trigonal Sc5GaN6 [P3m1, trigonal], using the In5GaN6 cell parameters by DFT (PBEsol) → calculated minimum direct band gap 2.156 eV
Ag2PdO2 [Immm] by DFT (PBE) → mean atomic volume 14.2 A^3/atom; vs measured: volume = 13.56 Å³/atom (diffraction)
monoclinic MoNbAl4 [P2, monoclinic], under an applied pressure of 7.5 GPa by DFT (PBE) → mean atomic volume 15.4 A^3/atom
cubic Li2AuSb [F-43m, cubic], ε_[111] = +2.4%, uniaxial by LAK → mean atomic volume 18.7 A^3/atom; vs measured: unstrained Li2AuSb (F-43m): volume = 16.71 Å³/atom (diffraction)
cubic ruthenium ditelluride (RuTe2) [Pa-3, cubic] by DFT (PBE) → v_L (polycrystal) 4.972 km/s, transverse elastic wave velocity in the polycrystal 2.968 km/s, Debye temperature derived from elastic moduli 346.5 K
tetragonal CdZnTe2 [P-4m2, tetragonal] by DFT (PBEsol) (remark: without LO-TO splitting) → highest phonon wavenumber at q = 0 (without LO–TO splitting) 172 1/cm
monoclinic Sb4Ga3BN8 [Pm, monoclinic] by LAK → DOS within ~0.4 eV of E_F 0.183 states/eV per atom
trigonal SnHfS2Se2 [P3m1, trigonal] by PBE+D3(BJ) → calculated VBM–CBM gap 0.65 eV
cubic MoGe [P2_13, cubic] by DFT (PBEsol) → mass density 9.256 g/cm3, avg. NN distance r_NN 2.485 Å, unit-cell parameter a 4.946 Å, average Mo-site bond length (13 nearest neighbors) 2.830 Å
delafossite copper indium oxide, under biaxial strain of -0.5% in the (10-10) plane by PET-OMat-S (machine-learned potential) → strain energy 0.553 meV atom⁻¹, average in-plane stress (tensile positive) -1.246 GPa
orthorhombic LiNi3Cu3Sn [Amm2, orthorhombic], -2.4% biaxial strain in (100), no Poisson relaxation by SevenNet-0 (machine-learned potential) → strain energy 14.45 meV atom⁻¹, average in-plane stress (tensile positive) -8.431 GPa
hexagonal MoNbS4 [P-6m2, hexagonal], under biaxial strain of -1.2% in the (0001) plane by PBE+D3(BJ) (remark: without LO-TO splitting) → highest phonon wavenumber at q = 0 (without LO–TO splitting) 451 1/cm
WNbS2Se2 [P3m1] by optB88-vdW → mean atomic volume 20.7 A^3/atom
tetragonal HgZnSiTe4 [I-4, tetragonal] by PET-OMAD-S (machine-learned potential) → bulk modulus 28 GPa
orthorhombic Ni2GeO4F2 [Pnma, orthorhombic] by HSEsol → net magnetic moment μ 0.22 μ_B/atom
hexagonal NbMo2VS8 [P-6m2, hexagonal] by DFT (r2SCAN) → net magnetic moment μ 0.08 μ_B/atom
orthorhombic SnGeSeTe [Pmm2, orthorhombic] by PET-MAD-S 1.6 (machine-learned potential) → heat of formation -0.18 eV per atom
Sc3In2GaSe6Te3, 2D form by hybrid DFT (HSE06) (remark: doubtful: the step to a band edge, which was taken from another method's bands, may not hold here) → valence band maximum below the vacuum level 5.71 eV
trigonal Ba2ZrVS6 [P-3m1, trigonal], under biaxial strain of -1.5% in the (11-20) plane by DFT (PBE) (remark: doubtful) → DOS within ~0.2 eV of E_F 0.322 states/eV per atom, near-E_F spin polarization 50.03 %
HfSi3C2Ge2 [P3m1] by SCAN → DOS within ~0.2 eV of E_F 0.274 states/eV per atom
orthorhombic La3ReO8 [Cmcm, orthorhombic], applied [010]–[100] shear of +2.25% by DFT (PBE) → calculated minimum direct band gap 1.941 eV
orthorhombic MnAg3 [Cmmm, orthorhombic] by PET-OMat-S (machine-learned potential) (remark: not the ground state; without LO-TO splitting) → highest phonon wavenumber at q = 0 (without LO–TO splitting) 177 1/cm
hexagonal Mg2Pt [P6_222, hexagonal] by SCAN (remark: doubtful: it includes the strain energy of another functional's geometry) → heat of formation -0.88 eV per atom; vs measured: Mg2Pt (I4/mcm): formation enthalpy = -195.6 kJ/mol (powder, 298 K, solution calorimetry in tin)
rhombohedral GaInAsSb [R3m, rhombohedral] by DFT (PBE) → heat of formation -0.21 eV per atom
tetragonal ZnAl2GeO6 [I4/m, tetragonal] by DFT (PBEsol) → heat of formation -1.64 eV per atom
rhombohedral Sc3Al2N5 [R-3m, rhombohedral], under biaxial strain of +1.2% in the (0001) plane by DFT (PBEsol) → mean atomic volume 10.2 A^3/atom
Pd2GeIn [C222], at 10 GPa by DFT (r2SCAN) → maximum first-shell bond length around palladium 2.909 Å, relative volume change -7.432 %
orthorhombic WMoN2 [Pmm2, orthorhombic] by SevenNet-0 (machine-learned potential) → Voigt–Reuss–Hill shear modulus 90.12 GPa, VRH Young's modulus 248.1 GPa, Poisson's ratio from the Hill-averaged bulk and shear moduli 0.376, v_L (polycrystal) 6.087 km/s, transverse elastic wave velocity in the polycrystal 2.710 km/s, Debye temperature derived from elastic moduli 416.9 K
tetragonal Pb2SnSe2Te [I4mm, tetragonal], ε_[100] = -2.25%, uniaxial by DFT (PBE) → mean atomic volume 31.4 A^3/atom
rhombohedral Al4Hf3C6 [R-3m, rhombohedral], under biaxial strain of +1.5% in the (0001) plane by DFT (PBEsol) → unit-cell parameter a 3.351 Å, c-axis length 48.34 Å, mass density 7.582 g/cm3, avg. NN distance r_NN 2.124 Å, minimum distance from Al to its nearest neighbors 1.939 Å, maximum first-shell bond length around aluminum 2.166 Å
Pb2SSe [R-3m], +1.5% biaxial strain in the (0001) plane by DFT (PBE) (remark: without LO-TO splitting) → highest phonon wavenumber at q = 0 (without LO–TO splitting) 177 1/cm
BaSrMnWO6 [F-43m], at 8 GPa by DFT (r2SCAN) (remark: doubtful: the k-mesh, or the interpolation on it, may be too coarse) → net magnetic moment μ 0.38 μ_B/atom